DFT results

Sn2SeTe (C2/m) by rev-vdW-DF2 → volume 29.4 Å^3/atom
AlBN2 (Cm) by PBEsol → volume 8.6 Å^3/atom
Al3NAs2 (I-4m2) by PBE → volume 18.2 Å^3/atom
Hf2CN (P4/mmm) by SCAN → volume 11.8 Å^3/atom
CuAu-ordered GaAlAs2 (P-4m2) by GFN1-xTB (tight binding) → volume 22.8 Å^3/atom
Sb2OTe2 (C2/m) by SevenNet-l3i5+D3(BJ) (machine-learned potential) → volume 26.5 Å^3/atom
Pb4TeSe3 (Pm-3m) by PET-MAD-S 1.6 (machine-learned potential) → volume 31.1 Å^3/atom
fcc Cu by PBE → volume 12.0 Å^3/atom [measured: volume = 11.81 Å³/atom (diffraction)]
CdAs (Pbca) by PBE → volume 24.6 Å^3/atom
FeB-type NiY (Pnma) by SevenNet-l3i5 (machine-learned potential) → volume 20.3 Å^3/atom [measured: volume = 20.34 Å³/atom (diffraction)]
Co8Mo3Nb (P-4m2) by PBE → volume 12.3 Å^3/atom
Ba3K (Fm-3m) by PBEsol → volume 61.4 Å^3/atom
WMo2Ti3Se12 (P-62m) by PBE+D3(BJ) → volume 20.3 Å^3/atom
Al4CuCo (P4/mmm) by PBEsol → volume 15.3 Å^3/atom
Ca2TeSe (P4/mmm) by PBEsol+D3(BJ) → volume 27.3 Å^3/atom
Si6Sn3Ge2C (P3) by PET-MAD-S 1.6 (machine-learned potential) → volume 21.6 Å^3/atom
B12P6As3Bi2Sb (Pm) by GFN1-xTB (tight binding) → volume 13.7 Å^3/atom
rhombohedral TiBaO3 by rigid-ion Morse (force field) (remark: doubtful) → volume 12.8 Å^3/atom [measured: volume = 12.84 Å³/atom (diffraction)]
SrGe2 (P-3m1) by r²SCAN → volume 25.3 Å^3/atom [measured: volume = 25.11 Å³/atom (diffraction)]
GaCu2Sr (R-3m) by PBEsol → volume 20.5 Å^3/atom [measured: volume = 20.96 Å³/atom (diffraction)]
Zr2Zn4SiGeN8 (P1) by PBE → volume 12.5 Å^3/atom
GaFe2N (P21) by PET-OMat-S (machine-learned potential) → volume 11.0 Å^3/atom
moganite (SiO2) by non-SCC DFTB (tight binding) → volume 12.5 Å^3/atom [measured: volume = 12.67 Å³/atom (298 K, diffraction)]
SnGeSi2O8 (P1) by PBE → volume 17.4 Å^3/atom